Computed values

Within MACE-MPA-0 (machine-learned potential), monoclinic Pt₄Ni₄Ge₃Ti₅ in Pm, no. 6 is found to have a bulk modulus of 141 GPa.

tetragonal Fe₂Ba₃O₅Se in P4/mmm, no. 123 was studied in r2SCAN+rVV10 (remark: doubtful: it includes the strain energy of another functional's geometry), where its formation energy equals -2.3 eV/atom.

cubic diamond (C) ((001) biaxial strain, ε = +3%) was studied in CHGNet 0.3.0+D3(BJ) (machine-learned potential) (remark: without LO-TO splitting), where its highest zone-center phonon frequency equals 1090 cm-1. Experimentally, unstrained C (diamond, Fd-3m) has a highest zone-centre phonon of 1332.3 cm⁻¹ (Raman).

Within GGA-PBE, rhombohedral TiBaO₃ ((0001) biaxial strain, ε = +1.5%) is found to have a calculated band gap of 2.6 eV. Experiment gives unstrained TiBaO3 (tetragonal, P4mm) a band gap of 3.3 eV.

Within GGA-PBE, BeZnO2 in P3m1 is found to have a lattice constant a of 2.967 Å, a lattice constant c of 5.010 Å, a density of 4.626 g/cm³ and a mean distance to the nearest neighbour of 1.732 Å.

Within GGA-PBE, tetragonal HfZrPb₂O₆ in P4/mmm, no. 123 (at 3 GPa) is found to have a lattice constant a of 5.863 Å, a lattice constant c of 4.145 Å, a density of 9.092 g/cm³, a mean distance to the nearest neighbour of 2.240 Å, a shortest distance from Hf to its first shell of neighbours of 2.065 Å and a longest distance from Hf to its first shell of neighbours of 2.072 Å.

orthorhombic B₈N₆PAs in Pmm2, no. 25 was studied in GFN1-xTB (tight binding) (remark: without LO-TO splitting), where its highest zone-center phonon frequency equals 1636 cm-1.

monoclinic Nb₂TiHfSi₄ in Pm, no. 6 ((100) biaxial strain, ε = -1.5%) was studied in GGA-PBEsol, where its volume equals 15 Å³/atom.

Within PET-OMat-S (machine-learned potential), L12 CuAu₃ ((001) biaxial strain, ε = +1.5%) is found to have a volume of 17 Å³/atom. As measured, unstrained CuAu3 (Pm-3m) has a volume of 15.58 Å³/atom (diffraction).

Within HSE06@PBE, orthorhombic HgCd₂F₆ in Immm, no. 71 is found to have a calculated band gap of 4.1 eV.

Within EAM (force field), Ta in Im-3m is found to have an energy relative to the P42/mnm structure of -37.56 meV/atom.

hexagonal Ti₂SiGe in P6̄m2, no. 187 (-2.4% biaxial strain in (0001), no Poisson relaxation) was studied in GGA-PBEsol (remark: without LO-TO splitting), where its highest zone-center phonon frequency equals 438 cm-1.